Ca8Co (space group Fm-3m) (under uniaxial strain of -0.75% in the [110] direction) was studied in PBEsol, where its average volume per atom equals 36.1 A^3/atom.
K2SrPbSn2O7 (space group P3) was studied in LAK, where its average volume per atom equals 20.6 A^3/atom.
Within PET-OMat-S (machine-learned potential), MnAu9Cu2 (space group P4/mmm) (at 5 GPa) is found to have an average volume per atom of 16.2 A^3/atom.
Fe2Co2Sn (space group R-3m) was studied in PET-OMat-S (machine-learned potential), where its average volume per atom equals 13.1 A^3/atom.
Al5NPAs3 (space group R3m) (at a pressure of 6 GPa) was studied in PBEsol, where its average volume per atom equals 18.5 A^3/atom.
Measurements on BaGe2 (I41/amd) find a volume of 27.93 Å³/atom (diffraction). BaGe2 (space group P6/mmm) was studied in LDA, where its average volume per atom equals 26.6 A^3/atom.
Cu2CdGeS2Te2 (space group Fmm2) was studied in PET-OMat-S (machine-learned potential), where its average volume per atom equals 24.6 A^3/atom.
La4PdPtAl2 (space group Pmm2) was studied in r2SCAN, where its average volume per atom equals 27.3 A^3/atom.
Ta5Mn4Ni (space group P4/mmm) was studied in PET-OMat-S (machine-learned potential), where its average volume per atom equals 14.4 A^3/atom.
Within HSE12s, Ti4O5 (space group I4/m) ((001)-plane biaxial strain: +1%) is found to have an average volume per atom of 10.0 A^3/atom.
Measurements on CrPO4 (Imma) at ambient pressure find a volume of 11.74 Å³/atom (diffraction). CrPO4 (space group Cmcm) (at a pressure of 15 GPa) was studied in r2SCAN, where its average volume per atom equals 9.4 A^3/atom.
ZnTl3AsSe4 (space group P1) ((001)-plane biaxial strain: -1%) was studied in HSE06, where its average volume per atom equals 29.0 A^3/atom.
Within PET-OMAD-S (machine-learned potential), Ag2ZnSiSSe3 (space group Cc) is found to have an average volume per atom of 22.6 A^3/atom.
Within PET-OMat-S (machine-learned potential), V5Ru4Co (space group P4/mmm) ((001)-plane biaxial strain: -1.5%) is found to have an average volume per atom of 13.2 A^3/atom.
When C12H8O2S (C2/c) is measured, the volume is 10.61 Å³/atom (173 K, diffraction). C12H8O2S (space group C2/c) was studied in PET-OMat-S+D3(BJ) (machine-learned potential), where its average volume per atom equals 10.1 A^3/atom.
Zn3SbI3 (space group Pm) was studied in PBEsol, where its average volume per atom equals 33.2 A^3/atom.
Within HSE06, Ba4PtAu (space group C2/m) is found to have an average volume per atom of 48.8 A^3/atom.
Within HISS, K2TiN2 (space group P-3m1) is found to have an average volume per atom of 18.5 A^3/atom.
Ba3SrNi4O8 (space group Imm2) (+0.5% uniaxial strain along [001]) was studied in PET-OMat-S (machine-learned potential), where its average volume per atom equals 15.9 A^3/atom.
Within r2SCAN, In5GaN5As (space group Cm) ((001)-plane biaxial strain: +1%) is found to have an average volume per atom of 16.7 A^3/atom.
Zr2NiAs2 (space group P63/mmc) was studied in PBEsol, where its average volume per atom equals 17.1 A^3/atom.
Within PBEsol, Sc2Cu2Al2InSn (space group Cmmm) ((100)-plane biaxial strain: +1.5%) is found to have an average volume per atom of 17.7 A^3/atom.
AlTa2W8 (space group C2/m) was studied in r2SCAN, where its average volume per atom equals 16.2 A^3/atom.
Sc2Y2GaN5 (space group R-3m) was studied in optB88-vdW, where its average volume per atom equals 12.5 A^3/atom.